DFT results

Q: What does LDA give for InMn2O6Sc (P-3m1) ((0001) plane strained biaxially by -1.2%)?
A: The near-Fermi-level density of states (DOS, window half-width ≈ 0.2 eV) is 0.142 states/eV per atom, the spin polarization ratio near the Fermi energy is -12.09 % and the largest atomic spin magnetic moment is 3.580 μB.

Task: estimate the r²SCAN result for Pt2Si (Fm-3m).
Answer: near-Fermi-level density of states (DOS, window half-width ≈ 0.2 eV) 0.536 states/eV per atom and average Fermi velocity 5.331 10⁵ m/s

Q: What does r²SCAN give for Cd2InO2Sb (I4/mmm) (at a pressure of 5 GPa)?
A: The near-Fermi-level density of states (DOS, window half-width ≈ 0.2 eV) is 0.100 states/eV per atom.

Q: What does rVV10 give for GeSb2Se4 (R-3m) (remark: doubtful)?
A: The near-Fermi-level density of states (DOS, window half-width ≈ 0.2 eV) is 0.223 states/eV per atom.

Task: estimate the r2SCAN+D4 result for Li2AgBi (F-43m) (+1.5% uniaxial strain along [001]).
Answer: near-Fermi-level density of states (DOS, window half-width ≈ 0.2 eV) 0.020 states/eV per atom

Q: What does r²SCAN give for HfSiTi (P63/mmc) (remark: doubtful)?
A: The near-Fermi-level density of states (DOS, window half-width ≈ 0.2 eV) is 0.292 states/eV per atom.

Q: What does GGA-PBEsol give for AgAl3 (P4/mmm) ((001) plane strained biaxially by -3%) (remark: doubtful)?
A: The near-Fermi-level density of states (DOS, window half-width ≈ 0.2 eV) is 0.340 states/eV per atom and the average Fermi velocity is 9.593 10⁵ m/s.

Q: What does r2SCAN+D3(BJ) give for AuBa2S4Sb (Pmmm) (at a pressure of 1 GPa) (remark: doubtful)?
A: The near-Fermi-level density of states (DOS, window half-width ≈ 0.2 eV) is 0.274 states/eV per atom.

Task: estimate the r²SCAN result for As2Cu2Sr (P-3m1) ((0001) plane strained biaxially by +1.2%).
Answer: near-Fermi-level density of states (DOS, window half-width ≈ 0.2 eV) 0.729 states/eV per atom, total energy per atom referenced to zero strain 1.681 meV atom⁻¹ and average of the two in-plane principal stresses (tension taken as positive) 1.003 GPa

Q: What does LDA give for HfB (Fm-3m) (on the lattice of HfC)?
A: The near-Fermi-level density of states (DOS, window half-width ≈ 0.2 eV) is 0.491 states/eV per atom and the average Fermi velocity is 7.288 10⁵ m/s.

Q: What does vdW-DF-C09 give for manganese telluride (P63/mmc) (remark: not the ground state)?
A: The near-Fermi-level density of states (DOS, window half-width ≈ 0.2 eV) is 0.860 states/eV per atom, the spin polarization ratio near the Fermi energy is -25.38 % and the largest atomic spin magnetic moment is 3.880 μB.
In the lab, it shows an ordered moment of 4.62 μB (for Mn, at 2 K, by neutron diffraction, on a single crystal).

Task: estimate the GGA-PBE result for AgInLa2Sb4 (P-4m2) (at a pressure of 6 GPa).
Answer: near-Fermi-level density of states (DOS, window half-width ≈ 0.2 eV) 0.473 states/eV per atom

Q: What does GGA-PBEsol give for CoNiSi4 (R-3m) ([0001] axis strained uniaxially by -0.75%)?
A: The near-Fermi-level density of states (DOS, window half-width ≈ 0.2 eV) is 0.177 states/eV per atom, the total energy per atom referenced to zero strain is 0.709 meV atom⁻¹ and the uniaxial stress (tension positive) is -2.204 GPa.

Task: estimate the GGA-PBE result for Cu2ScZr (Pm).
Answer: near-Fermi-level density of states (DOS, window half-width ≈ 0.2 eV) 0.827 states/eV per atom and average Fermi velocity 1.962 10⁵ m/s

Q: What does GGA-PBE give for InK2Tl (F-43m)?
A: The near-Fermi-level density of states (DOS, window half-width ≈ 0.2 eV) is 0.257 states/eV per atom, the average Fermi velocity is 5.459 10⁵ m/s, the Voigt–Reuss–Hill shear modulus is 5.81 GPa, the E_VRH is 15.29 GPa, the C11 is 21.10 GPa and the C12 is 10.10 GPa.

Task: estimate the LDA result for half-Heusler NbCoSb (F-43m) (+2.4% biaxial strain in the (001) plane) (remark: doubtful: the average over energy may be far from the value at the Fermi level itself, and can even change the other way).
Answer: near-Fermi-level density of states (DOS, window half-width ≈ 0.2 eV) 1.535 states/eV per atom